Simulation summary

Calculations on the magnesium indium aluminum oxide MgInAlO4 (Imma, No. 74) with a hybrid's calculation of manganese's light (HSE06 ΔSCF on r2SCAN+U's structure, scaled to measurement) yield a ²E → ⁴A₂ transition energy of Mn⁴⁺ of 1.85 eV. With a hybrid's calculation of manganese's light (HSE06 ΔSCF on r2SCAN+U's structure, scaled to measurement), we obtain for the lithium indium tungsten oxide LiInW2O8 (C2/c, No. 15) a ²E → ⁴A₂ transition energy of Mn⁴⁺ of 1.84 eV.